First-principles data

wurtzite MgTe in P63mc
functional: DFT (PBEsol)
unit cell dimension a: 4.559 angstrom
unit cell dimension c: 7.408 angstrom
calculated density: 3.784 g cm⁻³
average nearest-neighbor distance: 2.786 angstrom
experiment: a = 4.54, c = 7.39 Å (wurtzite, 298 K), density = 3.85 g/cm³ (wurtzite)

ordered W0.75Mo0.25S2 in P-6m2, biaxially strained by +1.5% in the (0001) plane
functional: PBE+D3(BJ)
unit cell dimension a: 3.199 angstrom
unit cell dimension c: 24.10 angstrom
calculated density: 7.027 g cm⁻³
average nearest-neighbor distance: 2.416 angstrom
minimum distance from Mo to its nearest neighbors: 2.411 angstrom
maximum distance from Mo to its first-shell neighbors: 2.411 angstrom

Ag2Si2Sr in I4/mmm, biaxially strained by +3% in the (001) plane
functional: DFT (PBEsol)
unit cell dimension a: 4.470 angstrom
unit cell dimension c: 10.11 angstrom
calculated density: 5.910 g cm⁻³
average nearest-neighbor distance: 2.655 angstrom
minimum distance from Ag to its nearest neighbors: 2.616 angstrom
maximum distance from Ag to its first-shell neighbors: 2.616 angstrom
experiment: unstrained Ag2Si2Sr (I4/mmm): a = 4.38, c = 10.48 Å; unstrained Ag2Si2Sr (ThCr2Si2 type, I4/mmm): density = 5.94 g/cm³ (X-ray density, X-ray diffraction)

Br3CsHg in Pm-3m, -3% uniaxial strain parallel to [111]
functional: r2SCAN meta-GGA
unit cell dimension a: 5.595 angstrom
calculated density: 5.439 g cm⁻³
average nearest-neighbor distance: 3.019 angstrom
minimum distance from Hg to its nearest neighbors: 2.798 angstrom
maximum distance from Hg to its first-shell neighbors: 2.798 angstrom
mean strain normal to the load axis: 1.094 %
experiment: unstrained Br3CsHg (perovskite, Pm-3m): a = 5.78 Å (cubic perovskite cell)